At the PET-MAD-S 1.6 (machine-learned potential) level, WMo6 (Fmmm, No. 69) shows a ΔH_f of 0.00 eV per atom.
According to GGA-PBE, silver(I) chloride (P63mc, No. 186) (remark: doubtful: it includes the strain energy of another functional's geometry) has an energy relative to the rock-salt phase of -29.34 meV per atom.
According to HSE, In2PAs (Pmn21, No. 31) (+2.25% [010]/[001] shear strain) has a calculated minimum direct energy gap of 0.904 eV.
At the rev-vdW-DF2 level, an atomically thin sheet of SnPtS2Se2 (+2% in-plane uniaxial strain perpendicular to the shortest lattice vector) shows a hole effective mass (harmonic mean over directions) of 0.424 m_e, an E(ε) − E(0) of 3.443 meV per atom and a uniaxial stress (tension positive) of 1.380 N/m.
At the HSEsol level, Ti4S7Se (Pm, No. 6) (in the Sn4S7Se lattice) shows a calculated minimum direct energy gap of 1.256 eV.
At the GGA-PBEsol level, ThSbSe (P4/nmm, No. 129) (in the ThSbTe lattice) shows a bulk modulus of 52 GPa.
At the rev-vdW-DF2 level, PbSi6C5Ge2 (R3m) shows an atomic volume of 14.6 Å³ per atom.
At the GGA-PBE level, W3Cu (Cmmm, No. 65) (at p = 4.5 GPa) shows a near-Fermi-level density of states (DOS, window half-width ≈ 0.2 eV) of 0.610 states/eV per atom and a ⟨v_F⟩ of 5.136 10⁵ m/s.
According to PET-MAD-S 1.6 (machine-learned potential), Ge2BiSbTe5 (Cm, No. 8) (-1.5% (001) biaxial strain) has an E(ε) − E(0) of 4.901 meV per atom and a mean biaxial stress (tension positive) of -1.200 GPa.
According to revPBE, Hf2PbSiO8 (I-4m2, No. 119) has an atomic volume of 12.9 Å³ per atom.
At the GGA-PBE level, Mg4SnGeSi2N8 (P1, No. 1) shows a length of lattice vector a of 5.165 angstrom, a b-axis lattice constant of 5.544 angstrom, a unit-cell edge length c of 6.666 angstrom, a D_calc of 3.974 g/cm3 and an average nearest-neighbor distance of 1.879 angstrom.
At the GGA-PBE level, KAg2PS4 (I-42m) (+1% biaxial strain in the (100) plane) shows an electron effective mass of 0.24 m_e.
According to GGA-PBEsol, cubic double perovskite Sr2CrWO6 has a D_calc of 7.141 g/cm3, an average nearest-neighbor distance of 2.106 angstrom, a length of lattice vector a of 7.784 angstrom and an average of the 6 shortest interatomic distances from the Cr site of 1.948 angstrom. When Sr2CrWO6 (Fm-3m) is measured, a = 7.832 Å (double perovskite).
According to GGA-PBE, TiSnSe4 (I-4m2, No. 119) (remark: doubtful: the gap is so narrow that the bands may be crossed or inverted) has a calculated minimum direct energy gap of 0.112 eV.
According to GGA-PBEsol, MoRu2Ir2Al4 (P3m1, No. 156) (under uniaxial strain of +1.5% in the [0001] direction) has a near-Fermi-level density of states (DOS, window half-width ≈ 0.2 eV) of 0.714 states/eV per atom, an E(ε) − E(0) of 0.964 meV per atom and a uniaxial tensile stress (negative in compression) of 1.447 GPa.
At the GGA-PBEsol level, cubic sodium magnesium fluoride shows a G_VRH of 44.71 GPa, a Hill Young's modulus E_H of 111.8 GPa, an elastic modulus C11 of 154.1 GPa, an elastic modulus C12 of 35.10 GPa and an elastic modulus C44 of 36.88 GPa. In experiments on NaMgF3 (orthorhombic perovskite), the shear modulus is 46.7 GPa (298 K, isotropic average).
At the LAK level, PdNi3Ge2Si2 (Pm, No. 6) (at p = 10 GPa) shows a calculated electronic band gap of 0.00 eV.
According to optB88-vdW, ZrSn3S8 (C2/m, No. 12) has a ΔH_f of -0.79 eV per atom.
According to GGA-PBEsol, rhombohedral LAO has a calculated minimum direct energy gap of 3.977 eV. As measured, it has a band gap of 5.6 eV (single crystal, optical measurement).
At the GGA-PBE level, CdHgSnSe4 (I-4, No. 82) shows a hole effective mass (harmonic mean over directions) of 0.187 m_e.
According to HSE06@PBE, K3SI (R3, No. 146) has a calculated minimum direct energy gap of 2.727 eV.
At the LDA level, NbVSe4 (P-6m2, No. 187) shows a near-Fermi-level density of states (DOS, window half-width ≈ 0.2 eV) of 0.780 states/eV per atom, a spin polarisation near the Fermi level of -16.82 % and a largest single-site spin moment (m_max) of 0.683 μ_B.
At the EAM (force field) level, FePd3Ni3Al (P-4m2) shows a lowest zone-center optical phonon frequency (negative if imaginary) of 101.2 cm⁻¹.
According to GGA-PBEsol, an atomically thin sheet of Sn3MgO4 (in-plane ε_xx = ε_yy = +1.5%) has an average nearest-neighbor distance of 2.103 angstrom, a distance between the outermost atomic planes of 2.321 angstrom and a maximum first-shell bond length around tin of 2.261 angstrom.